Computed values

Formula; Symmetry; Case; Method; Remark; Result; observed
Y3NTe3; P21/c; -; AMSET without the carriers' screening of phonons (r²SCAN's bands fitted to HSE06's, with spin-orbit coupling); -; "mobility of holes at 600 K by AMSET 19 cm²/(V s); peak power factor with holes at 600 K by AMSET 3.1 μW/(cm K²); Seebeck coefficient with 10¹⁹ holes per cm³ at 600 K by AMSET 276 μV/K; peak figure of merit with holes at 600 K for an assumed lattice 0.16; mobility of holes at 600 K by AMSET along the second-best axis 14 cm²/(V s); rate at which polar phonons scatter holes in the pure crystal at 600 K 185.8 per ps"; -
tetragonal Mg₄Zn₅V₆O₂₄; I4̄; -; DFT-HSE06; -; "theoretical least direct gap 4.72 eV; density 4.14 g/cm³; energy above competing phases 32 meV/atom"; -
(0001)-oriented rhombohedral Zr₂Co₂SnTe surface; R3m; no spin; r²SCAN+rVV10; may be polar; surface energy 1.76 J/m2; -
MgGa2SiN4; I-42m; -; Boltzmann equation in r²SCAN; -; "share of the lattice thermal conductivity that is tunnelling between modes at 300 K by the Boltzmann equation in r2SCAN 0.16 %; ratio of the best direction's lattice thermal conductivity to the worst's at 300 K by the Boltzmann equation in r2SCAN 1.10; lattice thermal conductivity in its worst direction at 300 K by the Boltzmann equation in r2SCAN 80.95 W/(m K); mean width of the phonons, as a share of their frequency, at 300 K by the Boltzmann equation in r2SCAN 0.37 %; mean lattice thermal conductivity in r2SCAN at 300 K 86.3 W/(m K)"; -
orthorhombic IrTe₂; Pnma; -; vdW-DF-cx; -; volume 23.9 Å³/atom; IrTe2 (C2): volume 23.77 Å³/atom (100 K, diffraction)
TlGa3Al4I16; P1; -; DFT-HSE06; -; theoretical band gap 3.73 eV; -
(PH2F2)(BF4); P1; -; r²SCAN+rVV10; -; net moment 0.00 μB/atom; -
tetragonal SrCaN₄; P4/mmm; -; DFT-r2SCAN; -; volume 14.2 Å³/atom; -